Formula; Symmetry; Theory; Calculated minimum direct band gap [eV]; lab value
BaO₃Te; R3m; HSE06; 2.16; BaO3Te (P21/m): smallest direct gap 3.8 eV (powder, diffuse reflectance)
Hg2O2·H2O; P21; r2SCAN+D4; 1.91; -